Calculated properties

Within HSE12s, tetragonal HfZrTa$_{2}$Ge$_{2}$ (space group I4mm, tetragonal) is found to have a calculated VBM–CBM gap of 0.00 eV.

orthorhombic Ga$_{2}$Al$_{2}$N$_{3}$As (space group Pmm2, orthorhombic) was studied in HISS, where its calculated VBM–CBM gap equals 0.00 eV.

Within HSE06, cubic ZrPt$_{2}$In (space group Fm$\bar{3}$m, cubic) is found to have a calculated VBM–CBM gap of 0.00 eV.

tetragonal TiGeO$_{4}$ (space group I$\bar{4}$m2, tetragonal) (biaxially strained by -2.4% in the (001) plane) was studied in HSEsol, where its calculated VBM–CBM gap equals 4.22 eV.

Within BEEF-vdW, monoclinic Al$_{2}$BiPTe$_{4}$ (space group P2/m, monoclinic) is found to have a calculated VBM–CBM gap of 0.00 eV.

Al2SiS (space group I-42d) (+2% uniaxial strain along [100]) was studied in PBE0, where its calculated VBM–CBM gap equals 2.40 eV.

Within r²SCAN+SOC, tetragonal ZnPdCu$_{2}$ (space group P4/mmm, tetragonal) is found to have a calculated VBM–CBM gap of 0.00 eV.

tetragonal TiAu$_{2}$Cu (space group P4/mmm, tetragonal) was studied in HSE06, where its calculated VBM–CBM gap equals 0.00 eV.

trigonal RbNaAsH (space group P3m1, trigonal) was studied in DSH, where its calculated VBM–CBM gap equals 2.01 eV.

Li6SbAs (space group P4/nmm) (2 + 2 superlattice) was studied in rMS-RPBEl, where its calculated VBM–CBM gap equals 1.07 eV.

half-Heusler ZrCoBi (uniaxial strain ε = +2% along [110]) was studied in HSE06, where its calculated VBM–CBM gap equals 1.21 eV.

cubic Co$_{7}$Ga (space group Fm$\bar{3}$m, cubic) was studied in LDA, where its calculated VBM–CBM gap equals 0.00 eV.

tetragonal Mg$_{2}$SeTe (space group I$\bar{4}$2d, tetragonal) was studied in vdW-DF-cx, where its calculated VBM–CBM gap equals 2.51 eV.

cubic CsRbV$_{2}$N$_{4}$ (space group F$\bar{4}$3m, cubic) (uniaxial strain ε = +2% along [110]) was studied in HSE06, where its calculated VBM–CBM gap equals 1.25 eV.

Within HSE06, Ga2SeSTe (space group Cc) is found to have a calculated VBM–CBM gap of 2.77 eV.

Ti2ZnSb3 (space group P-4m2) was studied in HSE06, where its calculated VBM–CBM gap equals 0.00 eV.

Within r²SCAN, Cd2MnI5Cl (space group Cm) (+3% uniaxial strain along [100], other dimensions held) is found to have a calculated VBM–CBM gap of 2.20 eV.

Within HSE06, Li2LaScTe4 (space group P2/m) (on the lattice of Li2LaYTe4) is found to have a calculated VBM–CBM gap of 1.62 eV.

Within HSE06, rhombohedral ScAlN$_{2}$ (space group R$\bar{3}$m, rhombohedral) (P = 16 GPa) is found to have a calculated VBM–CBM gap of 1.73 eV.

Within PBEsol, rhombohedral KNaBa$_{2}$Br$_{6}$ (space group R3, rhombohedral) is found to have a calculated VBM–CBM gap of 4.50 eV.

Within HSE06, tetragonal NbAl$_{3}$ (space group P4/mmm, tetragonal) is found to have a calculated VBM–CBM gap of 0.00 eV. Experiment gives NbAl3 (phase not stated) a band gap of 0 eV (metallic, no gap).

Within r²SCAN, rhombohedral CoPdNi$_{2}$ (space group R3m, rhombohedral) (+2.4% (0001) biaxial strain, out-of-plane dimension fixed) is found to have a calculated VBM–CBM gap of 0.00 eV.

Within rev-vdW-DF2, Cu2TlAlSe3S (space group P1) (remark: doubtful: the gap is so narrow that the bands may be crossed or inverted) is found to have a calculated VBM–CBM gap of 0.03 eV.

Within HISS+SOC, trigonal In$_{3}$Ga$_{3}$P$_{4}$Sb$_{2}$ (space group P3m1, trigonal) (shear strain of +1.5% between the [11$\bar{2}$0] and [1$\bar{1}$00] directions) (remark: doubtful: so small a gap may close between the k-points) is found to have a calculated VBM–CBM gap of 0.03 eV.

MgCdZn2O4 (space group Cmmm) (+0.75% shear strain between [010] and [001]) was studied in LDA (VWN), where its calculated VBM–CBM gap equals 0.89 eV.

monoclinic Ba$_{2}$Ca$_{2}$SiGeS$_{8}$ (space group Pm, monoclinic) was studied in GW (G₀W₀@r²SCAN), where its calculated VBM–CBM gap equals 4.31 eV.

rhombohedral Ti$_{2}$Pt$_{2}$GeSi (space group R3m, rhombohedral) (uniaxial strain ε = -0.75% along [0001]) was studied in HSE06, where its calculated VBM–CBM gap equals 1.65 eV.

orthorhombic Hf$_{6}$Nb$_{2}$VIn$_{3}$ (space group Cmmm, orthorhombic) was studied in PBEsol+SOC, where its calculated VBM–CBM gap equals 0.00 eV.

gamma-Si3N4 (space group Fd-3m) was studied in HSE06, where its calculated VBM–CBM gap equals 4.79 eV. Experiment gives it a band gap of 4.85 eV (powder, soft X-ray emission and absorption).

3R-AgGaO$_{2}$ (uniaxial strain ε = -3% along [1$\bar{1}$00]) was studied in BLYP, where its calculated VBM–CBM gap equals 0.76 eV. As measured, unstrained AgGaO2 (3-layer polytype, R-3m) has a band gap of 2.5 eV (powder, diffuse reflectance).

Within HSE06, orthorhombic AgSn (space group Pmma, orthorhombic) (lattice parameters set to AgAl values) is found to have a calculated VBM–CBM gap of 0.00 eV.

Within revTPSS, cubic MgZrZn$_{2}$ (space group Fm$\bar{3}$m, cubic) is found to have a calculated VBM–CBM gap of 0.00 eV.